Calculated properties

revPBE+D3 run on orthorhombic CsGdHgSe3 [No. 63] finished: ΔHf = -1.2 eV per atom
HSEsol run on Ta2AlC MAX phase [No. 194] finished: ΔHf = -0.7 eV per atom
rev-vdW-DF2 run on monoclinic lithium trivanadate (LiV3O8) [No. 11] finished: ΔHf = -2.5 eV per atom
r2SCAN+U run on szomolnokite (FeSO4·H2O) [C2/c] finished: ΔHf = -1.5 eV per atom [experimental value: formation enthalpy = -297.3 kcal/mol for FeSO4(H2O) (szomolnokite)]
revPBE run on alpha-divanadium pentoxide [No. 59] (remark: it relaxed far from the starting structure) finished: ΔHf = -2.2 eV per atom [experimental value: formation enthalpy = -373 kcal/mol (298 K)]
PBEsol run on orthorhombic indium monobromide (InBr) [No. 63] finished: ΔHf = -0.6 eV per atom [experimental value: formation enthalpy = -175.3 kJ/mol (298.15 K)]
LDA run on C14 TaMn2 finished: ΔHf = -0.2 eV per atom [experimental value: formation enthalpy = -43 kJ/mol (give or take 0.026, by direct synthesis calorimetry)]
B3LYP run on C15 HoRh2 finished: ΔHf = -1.0 eV per atom
HSE06 run on α-tellurium(IV) oxide finished: ΔHf = -0.9 eV per atom [experimental value: formation enthalpy = -77.1 kcal/mol (298 K)]
revTPSS run on monoclinic TlAsS2 [No. 14] finished: ΔHf = -0.3 eV per atom
vdW-DF2 run on brucite (MDH) finished: ΔHf = -1.9 eV per atom [experimental value: formation enthalpy = -924.66 kJ/mol, or -1.9167 eV/atom (298 K)]
r2SCAN+D3 run on monoclinic Ag2MoI4O14 [No. 15] finished: ΔHf = -0.6 eV per atom
HSEsol run on chalcopyrite AgGaS2 [I-42d] finished: ΔHf = -0.6 eV per atom [experimental value: formation enthalpy = -302.8 kJ/mol (298 K, EMF)]
optB88-vdW run on dilithium tungstate-I finished: ΔHf = -2.5 eV per atom [experimental value: formation enthalpy = -1604 kJ/mol (trigonal)]
HSE06 run on HgIn2Te4 [I-42m] finished: ΔHf = -0.4 eV per atom
PBE run on orthorhombic GdScS3 [No. 62] finished: ΔHf = -2.0 eV per atom
r2SCAN0 run on tetragonal ferrous telluride [No. 129] finished: ΔHf = -0.5 eV per atom
PBEsol run on rock-salt SnTe [Fm-3m] finished: ΔHf = -0.3 eV per atom [experimental value: formation enthalpy = -59.4 kJ/mol]
optB86b-vdW run on orthorhombic Ba2GdInSe5 [No. 36] finished: ΔHf = -1.7 eV per atom
AM05 run on Heusler LiPd2Ge [Fm-3m] finished: ΔHf = -0.6 eV per atom
PBE+D3 run on L21 Ni2NbSn finished: ΔHf = -0.2 eV per atom
vdW-DF-cx run on cubic yttrium scandium aluminium garnet (Y3Sc2Al3O12) [No. 230] finished: ΔHf = -3.6 eV per atom
rev-vdW-DF2 run on cubic zirconium tungstate (ZrW2O8) [No. 198] finished: ΔHf = -2.6 eV per atom
HSE06+D3 run on monoclinic hexavanadium tridecaoxide (V6O13) [No. 12] finished: ΔHf = -2.4 eV per atom [experimental value: formation enthalpy = -4420 kJ/mol, or -2.41 eV/atom (298 K)]